Formula & Symmetry & Case & measured & Functional & Remark & Volume [Å³/atom] \\
\hline
wurtzite CuCl & P6$_{3}$mc & - & volume = 21.25 Å³/atom (diffraction) & RPBE & - & 21.5 \\
DyInLi₂ & Fm-3m & - & - & MACE-MPA-0 (machine-learned potential) & - & 20.1 \\
TaSTe & P-6m2 & - & - & optB86b-vdW & - & 22.5 \\
In5AsSb4 & P4/mmm & - & - & GGA-PBE & - & 27.4 \\
NiAs-type PtSn & P63/mmc & -1% uniaxial strain along [0001] & unstrained PtSn (P63/mmc): volume = 19.78 Å³/atom (diffraction) & r²SCAN & - & 20.3 \\
Ti-Co-Al compound TiCo$_{2}$Al & P4/mmm & - & - & DFT-LDA & - & 11.6 \\
NbS$_{2}$ (niobium sulfide) & I4$_{1}$/a & - & - & MACE-MPA-0 (machine-learned potential) & doubtful: it relaxed to a cell whose proportions differ from the given one's by over 8% & 20.5 \\
BaPbSn2O6 & P4/mmm & +1.6% uniaxial strain along [110] & - & r2SCAN+rVV10 & - & 13.8 \\
MnZnO$_{2}$ (manganese zinc oxide) & I4$_{1}$/amd & - & - & MACE-MPA-0 (machine-learned potential) & - & 11.0 \\
NaVPO$_{5}$ & C2/c & no spin & NaVPO5 (P21/c): volume = 11.10 Å³/atom (293 K, diffraction) & GGA-PBEsol & - & 10.8 \\
antiperovskite Cr$_{3}$PtN & - & - & - & GGA-PBE & - & 11.3 \\
BC$_{2}$N & Pmm2 & -2.25% biaxial strain in the (100) plane & - & GGA-PBE & - & 5.7 \\
thiospinel MgCr$_{2}$S$_{4}$ & - & - & - & DFT-LDA & - & 17.8 \\
ordered Sc$_{0.5}$In$_{0.5}$N & R-3m & - & - & GGA-PBEsol & - & 12.0 \\
Ni-Ag-Cu-Sn compound Ni$_{3}$Ag$_{2}$CuSn$_{2}$ & Pmm2 & - & - & r²SCAN & - & 14.8 \\
Ta-Al compound TaAl & P4/mmm & - & - & GGA-PBEsol & - & 16.4 \\
ordered Mg$_{0.5}$Zn$_{0.5}$Se & Cm & - & - & SevenNet-0 (machine-learned potential) & - & 25.3 \\
GaHfN$_{2}$F & P-6m2 & - & - & PET-MAD-S 1.6 (machine-learned potential) & - & 12.0 \\
Nb2VN3 & P-6m2 & - & - & CHGNet 0.3.0 (machine-learned potential) & - & 10.3 \\
Co2Ni2CuPd & P3m1 & +1% uniaxial strain along [0001] & - & MACE-MPA-0 (machine-learned potential) & - & 12.1 \\
C14 HfFe$_{2}$ & P6$_{3}$/mmc & at 10 GPa & - & CHGNet 0.3.0 (machine-learned potential) & - & 13.4 \\
ordered Hf$_{0.5}$Ti$_{0.5}$B$_{2}$ & P6/mmm & +3.6% uniaxial strain along [0001] & - & MACE-MPA-0 (machine-learned potential) & - & 9.6 \\
ScPb$_{2}$NbO$_{6}$ (scandium lead niobium oxide) & Amm2 & -2% biaxial strain in the (001) plane & - & GGA-PBEsol & - & 13.4 \\
NbMo$_{3}$S$_{7}$Se & P3m1 & -0.5% biaxial strain in the (0001) plane & - & PBE+D3(BJ) & - & 17.7 \\